Formula; Symmetry; Case; measured; Functional; Remark; Result
FeCo5Ga2; P4/mmm, tetragonal; -; -; r2SCAN meta-GGA; -; volume 11.5 Å³ per atom
Fe11Si5; Pm-3m, cubic; -; -; r2SCAN meta-GGA; -; energy of the cheapest swap of two unlike atoms -0.74 eV
ScGaO3; C2/m; -; -; r2SCAN+rVV10; -; "electrons' distance to the next band at their edge 0.57 eV; holes' least distance to the next band, among the states near their edge 0.21 eV; hole mass in the lightest direction 1.40 mₑ; hole mass in the heaviest direction 9.64 mₑ; distance from the holes' edge to the other spin's 0.00 eV; holes' distance to the next band at their edge 0.27 eV"
Ba2SiTe4; P21/m; -; density 5.22 g/cm³ (monoclinic); r2SCAN meta-GGA; -; "density 5.05 g/cm³; energy above competing phases -4 meV/atom; cohesive energy 3.83 eV/atom"
RuB4; Pnnm, orthorhombic; -; -; r2SCAN+rVV10; -; "shear modulus 160 GPa; Young's modulus 402 GPa"
HfTaAlC (10-11); P-6m2, hexagonal; -; -; DFT-LDA; -; surface energy 2.54 J/m²
In17NbSe27; P1; -; -; r2SCAN+rVV10; -; "largest atomic moment 0.45 μB; magnetisation 0.00 T; size of the spin polarisation at Fermi level 0.00 %; lead of parallel spins over the best other order -12 meV per magnetic atom"
BaSrPrNbO6; P-1, triclinic; -; -; r2SCAN+rVV10, with faces that a learned potential relaxed and DFT didn't; -; formation energy of a 5 nm particle, from slabs that a learned potential relaxed and DFT didn't -3.174 eV per atom
Sr2MgTeO6; C2/m, monoclinic; -; -; r2SCAN meta-GGA; -; formation energy -2.57 eV per atom
Zr2S3; C2/m; -; -; r2SCAN+rVV10; -; bulk modulus 88 GPa
Sc4HfN4 (0001); R-3m, rhombohedral; -; -; DFT-LDA; -; surface energy 1.60 J/m²
Ta4Nb2C5; C2/m; -; -; r2SCAN meta-GGA; -; formation energy -0.71 eV per atom
Li16Fe8GaB7O32; C2, monoclinic; -; -; HSE06 hybrid DFT; -; "largest atomic moment 3.80 μB; magnetisation 0.00 T; lead of parallel spins over the best other order -8 meV per magnetic atom"
La8Sc7IrO24 (021); P-1, triclinic; -; -; r2SCAN meta-GGA; -; surface energy 1.28 J/m²
Fe2SiO4 olivine; -; -; ordered moment 4.4 μB (single crystal, for Fe, single-crystal neutron diffraction); HSE06 hybrid DFT; -; "largest atomic moment 3.49 μB; magnetisation 0.00 T; lead of parallel spins over the best other order -16 meV per magnetic atom"
La2TiPd9; P4/mmm, tetragonal; -; -; r2SCAN meta-GGA; -; magnetic moment 0.00 μB per atom
pucherite (BiVO4); -; (010) surface plane; -; r2SCAN+rVV10; -; ionization energy 7.66 eV
Hg3BeTe4; P-43m, cubic; -; -; r2SCAN meta-GGA; -; bulk modulus 44 GPa
Ag8Hg3Ge4WO16 (010); P1, triclinic; -; -; r2SCAN meta-GGA; perhaps lowered by a distortion; surface energy 0.25 J/m²
ZrCr5P3; P21/m, monoclinic; -; volume 13.13 Å³/atom (293 K, diffraction); r2SCAN meta-GGA; -; volume 13.5 Å³ per atom
ZrTi2Co3; P4/mmm; -; -; r2SCAN meta-GGA; -; "shear modulus 75 GPa; Young's modulus 193 GPa"
Bi7Ru16TaO48; P-31m, trigonal; -; -; HSE06 hybrid DFT; -; calculated band gap 0.82 eV
Sc3In2Te6; C2/m; interstitial Cl; -; r2SCAN+rVV10; with the framework broken; binding energy of one added Cl atom 0.82 eV
ZrP2; Pnma; -; -; r2SCAN meta-GGA; -; formation energy -1.08 eV per atom